DFT results

HSE12 gives ZrVNi2Si4 (zirconium vanadium nickel silicide) (P4mm) a theoretical band gap of 0.00 eV.

r²SCAN predicts that Ba3GeSe4 (P4/mmm) (at the lattice parameters of Ba3GeS4) has a theoretical band gap of 1.35 eV.

GW (G0W0@r2SCAN) predicts that C17H10FN3O2 (P-1) (at 3 GPa) has a theoretical band gap of 3.81 eV.

HSE06 predicts that MnAg8Cu2 intermetallic (C2/m) has a theoretical band gap of 0.00 eV.

HSE06+D3 gives C10H14MgN4O8 (P-1) (+1.5% biaxial strain in the (001) plane, other dimensions held) a theoretical band gap of 4.84 eV.

r2SCAN+rVV10 gives Sn2CdBr6 (tin cadmium bromide) (P-31m) a theoretical band gap of 2.48 eV.

HSE06 gives Cd2Hg2SSe3 (P3m1) a theoretical band gap of 0.66 eV.

PBEsol predicts that LiUFe4P4 (lithium uranium iron phosphide) (Cmmm) has a theoretical band gap of 0.00 eV.

HSE12s predicts that B2SbAs (Cm) (uniaxially strained by +3% along [100], zero transverse strain) has a theoretical band gap of 1.09 eV.

GW (G0W0@r2SCAN) gives Al2BAs3 (Imm2) a theoretical band gap of 1.50 eV.

TPSSh gives Li2CdGeSe3Te (Cm) a theoretical band gap of 1.81 eV.

r²SCAN predicts that UTcC2 (uranium technetium carbide) (Pnma) ([001], [100] shear strain component = +1.5%) has a theoretical band gap of 0.00 eV.

GLLB-SC predicts that CdAuF5 (cadmium gold fluoride) (P-1) has a theoretical band gap of 3.66 eV.

vdW-DF-C09 gives MgHfN2 (magnesium hafnium nitride) (P3m1) a theoretical band gap of 2.35 eV.

CAM-B3LYP gives In4PSb3 (I-42m) (at the lattice parameters of In4AsSb3) a theoretical band gap of 2.19 eV.

HSE06 predicts that KNbS3 (potassium niobium sulfide) (Pm-3m) has a theoretical band gap of 0.00 eV.

PBEsol+D3 gives La2Li3AlGe4 (lanthanum lithium aluminum germanide) (P-4m2) (at the lattice parameters of La2Li3AlSn4) a theoretical band gap of 0.00 eV.

PBEsol+DMFT gives Zr2FeIr2CoAl2 (P-4m2) (+1.5% uniaxial strain parallel to [001]) a theoretical band gap of 0.00 eV.

LDA (VWN) predicts that CuZr intermetallic (Pm-3m) has a theoretical band gap of 0.00 eV.

HSE12s gives Sn3Te4 (tin telluride) (R-3m) (at the lattice parameters of Pt3Te4) a theoretical band gap of 0.00 eV.

HSE03 predicts that Mn3Fe3Pt2Ni2 (P4mm) (at 1.5 GPa) has a theoretical band gap of 0.00 eV.

AM05 predicts that Pd7Ge (Fm-3m) has a theoretical band gap of 0.00 eV.

HSE06 gives TiMoReS6 (titanium molybdenum rhenium sulfide) (P3m1) a theoretical band gap of 0.00 eV.

HSEsol gives HfTa2Zn3 intermetallic (P4/mmm) a theoretical band gap of 0.00 eV.

HISS gives Ca3Ag2Sn intermetallic (P4/mmm) (at the lattice parameters of Ca3Ag2Ga) a theoretical band gap of 0.00 eV.

PBEsol predicts that Ca6AlSnO2 (calcium aluminum tin oxide) (Fm-3m) has a theoretical band gap of 0.00 eV.

evGW@r2SCAN predicts that B-Ta2O5 has a theoretical band gap of 5.30 eV. As measured, Ta2O5 (Amm2) has a band gap of 4.0 eV (powder, diffuse reflectance).

r2SCAN+rVV10 gives WMo2Te6 (tungsten molybdenum telluride) (C2/m) a theoretical band gap of 0.00 eV.

HSE06 gives CaCoNiGa2 intermetallic (P4_2/mmc) (at the lattice parameters of CaCoNiSi2) a theoretical band gap of 0.00 eV.

HSE06 gives LiAg2PCl6 (R3) a theoretical band gap of 4.42 eV.

HSE06 gives LuNb2Al4 intermetallic (I4/mmm) ((001) biaxial strain, ε∥ = +3%, ε⊥ = 0) a theoretical band gap of 0.00 eV.

PBEsol+DMFT predicts that Hf2ZrNi4Ge2Si2 (Immm) has a theoretical band gap of 0.00 eV.